* CrTiC₂ [R3̄m, rhombohedral]: DFT (PBE) density of states within about 0.2 eV of the Fermi energy 0.470 states/eV per atom, average vF 2.930 10⁵ m/s
* ordered W₀.₅Mo₀.₅S₂ [P6̄m2, hexagonal], V(S)⁰ (next to 3 W), 24 atoms/cell: HSE06@PBE calculated maximum bandgap in the neighbourhood of the Fermi energy 0.978 eV, calculated energy gap between occupied and unoccupied states 0.978 eV; vs experiment: undoped W0.5Mo0.5S2 (alloy, P63/mmc): band gap 1.4 eV (photoluminescence at ambient conditions)
* Hf3S4Se2 [Cm], sheet, 2 layers: DFT (r2SCAN) (remark: doubtful) EA 5.1 eV
* CaAu2O4 [I41/a]: MACE-MPA-0 (machine-learned potential) mean atomic volume 14 Å³/atom; vs experiment: volume 12.86 Å³/atom (diffraction)
* Co₃Mn₃SO₅ [P31m, trigonal]: DFT (PBEsol) (remark: not the ground state; doubtful) E_form -0.8 eV per atom
* (101̄0)-oriented wurtzite gallium(III) nitride surface, film thickness 8.3 Å: DFT (PBE) (remark: doubtful: it includes the strain energy of another functional's geometry) surface energy per unit area 1.9 J m-2
* ordered AlP₀.₂₅As₀.₇₅ [Amm2, orthorhombic], Pᵢ⁰, 64 atoms/cell: DFT (r2SCAN) largest displacement of a host atom 1.085 Å
* InGaS3 [R3c], (11-20) surface, 6.4 Å film: PBE0@PBE EA 4.5 eV
* B2 RuAl [Pm-3m], neutral C interstitial, 32-atom cell: DFT (r2SCAN) density of states within about 0.4 eV of the Fermi energy 0.547 states/eV per atom
* 2H-lead(II) iodide: PET-MAD-S 1.6+D3(BJ) (machine-learned potential) mean atomic volume 43 Å³/atom; vs experiment: volume 41.79 Å³/atom (diffraction)
* (110)-oriented zircon-type hafnium orthosilicate surface, film thickness 9.3 Å: DFT (PBE) EA 3.4 eV
* 1T-hafnium disulphide [P3̄m1, trigonal], ultrathin sheet, number of layers: 2: MACE-MPA-0+D3(BJ) (machine-learned potential) energy of cleavage 0.4 J m-2